Calculated properties

According to PET-OMat-S (machine-learned potential), MnNi (No. 38) (uniaxial [010] strain of +3%) has an average volume per atom of 11 A^3/atom. Measurements on unstrained MnNi (P4/mmm) find a volume of 11.89 Å³/atom (diffraction).
At the CHGNet 0.3.0 (machine-learned potential) level, B1 cadmium telluride shows an average volume per atom of 29 A^3/atom. When CdTe (F-43m) is measured, the volume is 34.01 Å³/atom (diffraction).
According to PBE, Mg3CdZn4O8 (Pm) (-1.5% biaxial strain in the (001) plane) has an average volume per atom of 13 A^3/atom.
According to PBE, CdO (P42/mnm) has an average volume per atom of 18 A^3/atom. Measurements on CdO (Fm-3m) find a volume of 12.94 Å³/atom (diffraction).
According to r²SCAN+D3(BJ), zinc-blende silicon carbide has an average volume per atom of 10 A^3/atom. As measured, it has a volume of 10.35 Å³/atom (diffraction).
At the r2SCAN level, Pb3ZrTi2O9 (Pmm2) shows an average volume per atom of 14 A^3/atom.
According to PBEsol, GaSbP$_{2}$ (No. 115) has an average volume per atom of 24 A^3/atom.
At the PBEsol level, RhPt (No. 166) (-3% isotropic strain within the (10-10) plane) shows an average volume per atom of 14 A^3/atom.